| Formula | Symmetry | Case | Functional | Remark | Result | measured |
|---|---|---|---|---|---|---|
| ZnHgSTe | #156 | point defect Va_Hg⁰, 36 atoms per supercell, pure elements as reference | GGA-PBEsol | doubtful: it includes the strain energy of another functional's geometry | E_f 2.1 eV | - |
| VWN2 | P-6m2 | O substituting for N, 5.56% O | GGA-PBE | - | DOS near EF (about ±0.4 eV) 0.518 states/eV per atom | - |
| RuCuAl4 intermetallic | #97 | (100)-oriented surface, 11.9 Å slab | GGA-PBEsol | - | DOS near EF (about ±0.2 eV) 0.514 states/eV per atom | - |
| TiPI | #156 | two-dimensional crystal, layer count 3 | PBE+D3(BJ) | - | mean nearest-neighbour distance 2.561 Å; geometric thickness (center to center of the outermost atoms) 15.21 Å; mean layer spacing 6.050 Å | - |
| Zn2SiO4 | Pbam | (010) surface, 14.1 Å film | GGA-PBEsol | - | mean nearest-neighbour distance 1.840 Å; extent of the slab's atomic coordinates along the surface normal 12.48 Å; minimum nearest-neighbour distance 1.753 Å | - |
| In3Al2As2Sb3 | #44 | - | PET-MAD-S 1.6 (machine-learned potential) | - | minimum optical phonon frequency ω_min at the Γ point (imaginary modes negative) 36.71 cm^-1 | - |
| KF (potassium fluoride) | #225 | (001)-oriented surface, 16.3 Å slab | GGA-PBE | - | γ_surf 0.2 J/m² | - |
| Co3Al4 intermetallic | #12 | - | PW91 | doubtful: it includes the strain energy of another functional's geometry | enthalpy of formation -0.2 eV atom⁻¹ | - |
| BTaO4 | I41/amd | - | HSE06@PBE | - | calculated largest spacing between adjacent energy levels near the Fermi level 5.601 eV; calculated occupied-unoccupied gap 5.601 eV | - |
| Si (elemental silicon) | - | - | PET-OMat-S (machine-learned potential) | - | mean atomic volume 20 Å3/atom | volume 20.02 Å³/atom (diffraction) |
| CdTe (cadmium(II) telluride) | - | (110)-oriented surface, 11.7 Å slab | r2SCAN+D4 | - | E_vac − E_VBM 5.5 eV | ionisation energy 5.8 eV ((110) face) |
| B2 cobalt monoaluminide(110) surface | - | 8.0 Å slab | GGA-PBE | doubtful: it includes the strain energy of another functional's geometry | γ_surf 2.2 J/m² | - |
| HfS2 | Pca21 | - | GGA-PBEsol | - | CBM effective mass 0.81 m_e | - |
| C15 Au2Bi | - | point defect Va_Au⁰, periodic cell with 24 atoms | MS2 | doubtful | DOS near EF (about ±0.4 eV) 0.286 states/eV per atom | - |
| Sb4Se3Te3 | - | point defect P_Te (site 3 of 3) in a sheet, 1 in every 6 substituted | GGA-PBEsol | doubtful | work function Φ 5.2 eV | - |
| chalcopyrite AgGaS2 | I-42d | (110) surface, 10.2 Å film | PW91 | doubtful: it includes the strain energy of another functional's geometry | γ_surf 0.4 J/m² | - |